Computed values

ordered Al0.25Ga0.75P in P-43m, No. 215 by PBEsol+D3 => volume 20.3 Å³ per atom
In5GaPAs5 in Cm by SevenNet-l3i5 (machine-learned potential) => volume 28.1 Å³ per atom
ordered Cd0.5Zn0.5Se in R3m, No. 160 by Stillinger-Weber (force field) => volume 25.1 Å³ per atom
HfZrGe2O8 in Cm by MACE-MPA-0 (machine-learned potential) => volume 13.3 Å³ per atom
rhombohedral NaNbO3 in R3c, No. 161 by DFT (LDA) => volume 11.6 Å³ per atom [measured: volume = 11.93 Å³/atom (84 K, diffraction)]
ordered MgCd0.5Zn0.5SO in Pm, No. 6 by revTPSS => volume 17.2 Å³ per atom
ordered In0.25Ga0.75As in Amm2, No. 38 by PET-OMat-S (machine-learned potential) => volume 25.3 Å³ per atom
ordered Hf0.5Zr0.5S2 in C2/m, No. 12 by PBE+D3(BJ) => volume 21.7 Å³ per atom
LiPt in P-6m2, No. 187 by MACE-MPA-0 (machine-learned potential) => volume 14.4 Å³ per atom [measured: volume = 13.62 Å³/atom (diffraction)]
CuScAsCl in R3m by PBE+D3(BJ) => volume 22.1 Å³ per atom
L12 PdCu3 in Pm-3m by SevenNet-l3i5 (machine-learned potential) => volume 12.8 Å³ per atom [measured: volume = 12.56 Å³/atom (diffraction)]
ordered InGa0.5Al0.5S3 in R3, No. 146 by DFT-r2SCAN => volume 19.9 Å³ per atom